Ca2RuO4 (Pbca): theory against experiment

Néel temperature. Experiment gives 110 K and 113 K. Calculations give 43 K with r2SCAN.

Lattice thermal conductivity at 300 K. In the lab it is 5.1 W/(m K) (thermal conductivity, single crystal, in the basal plane, 295 K) and 1.8 W/(m K) (thermal conductivity, single crystal, along c, 295 K, time-domain thermoreflectance). Calculations give 6.7 W/(m K) with r2SCAN.

Debye temperature. In the lab it is 400 K (orthorhombic S-Pbca layered perovskite, single crystal, calorimetric, relaxation calorimetry). Calculations give 476 K with r2SCAN.

Volume. Measurements give 12.69 Å³/atom (diffraction). Calculations give 12.74 Å³/atom with r2SCAN, 12.7 Å³/atom with HSE06 and 12.43 Å³/atom with r2SCAN+rVV10.